| Crystal | Space group | Case | observed | Method | Volume per atom [A^3/atom] |
|---|---|---|---|---|---|
| α-quartz O$_2$Si | P3$_2$21 | - | volume = 12.58 Å³/atom (diffraction) | DFT-LDA | 11 |
| trigonal AsIn$_3$P$_2$ | P3m1 | biaxially strained by -1% in the (0001) plane | - | DFT-LDA | 25 |